| formula | symmetry | lab value | theory | mean atomic volume [A^3/atom] |
|---|---|---|---|---|
| Sc4Cr2Ga3C3 | C2/c, #15 | - | r2SCAN | 14.4 |
| W3B2 | Immm, #71 | - | r2SCAN | 11.7 |
| CdSn3I6Br2 | C2/m, #12 | - | r2SCAN+rVV10 | 38.3 |
| C16H16CoN2O4 | P-1, #2 | - | r2SCAN+rVV10 | 8.9 |
| ZrIrPdZn | F-43m, #216 | - | r2SCAN | 16.0 |
| TlCuSbS3 | Cmcm, #63 | - | r2SCAN | 22.5 |
| Ba2ScTaSe6 | R-3m, #166 | - | r2SCAN+rVV10 | 27.4 |
| K2LiSbO4 | I-4 | - | r2SCAN | 16.2 |
| La3RhGa3 | C2/m, #12 | - | r2SCAN | 25.1 |
| Y3Mg2Zr2 | Cmmm, #65 | - | r2SCAN | 27.5 |
| Cs2PoBr6 | Fm-3m, #225 | volume = 36.87 Å³/atom (diffraction) | r2SCAN+rVV10 | 36.5 |
| La6Ru2Ir | C2/m, #12 | - | r2SCAN | 28.6 |